DFT results

Compound; Space group; System; lab value; Theory; Remark; Result
tetragonal AgTiNbO₅; No. 139; -; -; DFT-r2SCAN; -; V/N 14 Å³ per atom
CrSnF7; Imma; -; -; r²SCAN+U+rVV10; -; enthalpy of formation -2.8 eV/atom
trigonal NiAl₃Ge₃; No. 164; -; -; DFT-r2SCAN; -; enthalpy of formation -0.1 eV/atom
monoclinic Bi₄As₂S₃; No. 12; -; -; HSE06+D3; -; net magnetic moment μ 0.0 μB per atom
trigonal Al₃PS₆; No. 157; -; -; r²SCAN+rVV10; -; "density ρ 2.34 g/cc; cohesive energy E_c 4.27 eV/atom"
orthorhombic Ba₅Ta₂W₂O₁₃; No. 63; -; -; DFT-HSE06; -; calculated direct band gap 0.61 eV
tetragonal W₄Mo (1 2 1); No. 87; -; -; DFT-r2SCAN; -; γ_surf 3.4 J/m²
hexagonal Ru₃Rh (101̄1); No. 194; -; -; DFT-PBEsol; -; γ_surf 3.0 J/m²
monoclinic GdIn₃O₆; No. 14; -; -; DFT-r2SCAN; the magnetic order is undecided; net magnetic moment μ 0.0 μB per atom
cubic CaY₃H₈; No. 221; -; -; DFT-r2SCAN; -; V/N 12 Å³ per atom
Co3In3P4; P1; -; -; r²SCAN+rVV10; the magnetic order is undecided; net magnetic moment μ 0.0 μB per atom
tetragonal LiNiO₂ (lithium nickelate); No. 141; transition: Néel; LiNiO2 (R-3m): Curie-Weiss temperature = 29 K (with a little nickel in lithium's place, from the magnetic susceptibility, on a powder); HSE06 fit to orders; -; θ_CW (HSE06, fit to magnetic configurations) -1 K
Mg3VN2Se2; Pc; -; -; r²SCAN+rVV10; -; net magnetic moment μ 0.0 μB per atom
tetragonal Li₄Pm₂TlIn (1 1 0); No. 123; -; -; r²SCAN+rVV10; -; γ_surf 1.0 J/m²
monoclinic CuP₂ (copper diphosphide); No. 14; -; -; DFT-HSE06; -; calculated direct band gap 1.55 eV
orthorhombic AuP; No. 74; -; -; r²SCAN+rVV10; -; calculated band-gap energy 0.5 eV